1. rhombohedral B₂MgN₂ [#166]: HSE06 calculated electronic band gap 3.03 eV
2. tetragonal F₈H₂K₄Zn₃ [#139]: HSE06 calculated electronic band gap 5.50 eV
3. orthorhombic GaAsO₄ (gallium orthoarsenate) [#74]: G0W0 with spin-orbit coupling calculated electronic band gap 4.42 eV
4. orthorhombic La₃NbO₇ [#62]: HSE06 calculated electronic band gap 4.62 eV; vs lab value: La3NbO7 (phase not stated): band gap = 3.9 eV (powder)
5. triclinic CaMgMo₆Se₈ [#2]: HSE06 calculated electronic band gap 1.78 eV
6. tetragonal CaGeO₆SrTi [#82]: HSE06 calculated electronic band gap 4.64 eV
7. rhombohedral MgCr₂O₇ (magnesium dichromate) [#166]: DD-r2SCANH calculated electronic band gap 5.54 eV
8. CdTe (cadmium telluride): HSE06 calculated electronic band gap 1.49 eV; vs lab value: band gap = 1.45 eV (bulk)
9. tetragonal Cu₂O₈Sr₅ [#139]: r2SCAN+U calculated electronic band gap 0.74 eV
10. monoclinic GeAs (germanium arsenide) [#12]: r²SCAN calculated electronic band gap 1.17 eV; vs lab value: band gap = 0.8 eV (monoclinic layered, single crystal, 77 K, scanning tunnelling spectroscopy)
11. tetragonal AsLi₃S₈Zn₄ [#81]: HSE06 calculated electronic band gap 1.79 eV
12. cubic ordered Ga₀.₂₅Al₀.₇₅As [#215]: G0W0 with spin-orbit coupling calculated electronic band gap 2.08 eV; vs lab value: Ga0.25Al0.75As (alloy, F-43m): band gap = 2.0 eV (300 K, indirect, Schottky barrier photoresponse)
13. Ag2CdGeS4 [I-4]: HSE06 calculated electronic band gap 1.97 eV; vs lab value: Ag2CdGeS4 (Pna21): optical gap = 2.32 eV (at an unstated temperature, by diffuse reflectance spectroscopy)
14. monoclinic Cu₂O₉V₄ [#15]: r2SCAN+U calculated electronic band gap 0.15 eV
15. WMoO6 [P21/c]: HSE06 calculated electronic band gap 3.06 eV
16. thortveitite-type magnesium pyroarsenate [#12]: HSE06 calculated electronic band gap 5.58 eV
17. Ba4Sb6O19 [I23]: HSE06 calculated electronic band gap 2.78 eV
18. rhombohedral Th₃N₄ (thorium(IV) nitride) [#166]: HSE06 calculated electronic band gap 2.36 eV; vs lab value: band gap = 1.7 eV
19. monoclinic Be₇CdCu₁₆Si₇SnTe₃₂ [#8]: HSEsol calculated electronic band gap 0.83 eV
20. tetragonal Cs₂Li₄O₃ [#139]: G0W0 with spin-orbit coupling calculated electronic band gap 4.13 eV
21. monoclinic Hf₅MgN₆ [#12]: r²SCAN calculated electronic band gap 0.00 eV
22. cubic CdSc₂Se₄ [#227]: G0W0 with spin-orbit coupling calculated electronic band gap 1.71 eV
23. monoclinic AlGaTe₃ [#9]: HSE06 calculated electronic band gap 1.71 eV
24. Mg3Ga8Al2Sn3P16 [Pmn21]: HSE06 calculated electronic band gap 1.99 eV
25. orthorhombic C₁₁Si₁₂ [#21], start: r²SCAN: GW (G₀W₀@r2SCAN) calculated electronic band gap 2.01 eV
26. 27R-silicon carbide: DD-r2SCANH calculated electronic band gap 3.28 eV; vs lab value: SiC (phase not stated): band gap = 3.23 eV (one of several polytypes)
27. BaSrZnTeO6 [R-3]: HSE06 calculated electronic band gap 4.25 eV
28. InGaTeO6 [P-31c]: HSEsol calculated electronic band gap 3.64 eV
29. rhombohedral Hf₂₈N₂₉ [#166]: r2SCAN+rVV10 calculated electronic band gap 0.00 eV
30. monoclinic F₇InZr [#14]: HSE06 calculated electronic band gap 8.17 eV
31. triclinic Mn₁₃O₃₉Pb₇Sr₆ [#1]: HSE06 calculated electronic band gap 0.96 eV
32. CuZn4S4Br [P213]: r²SCAN calculated electronic band gap 1.93 eV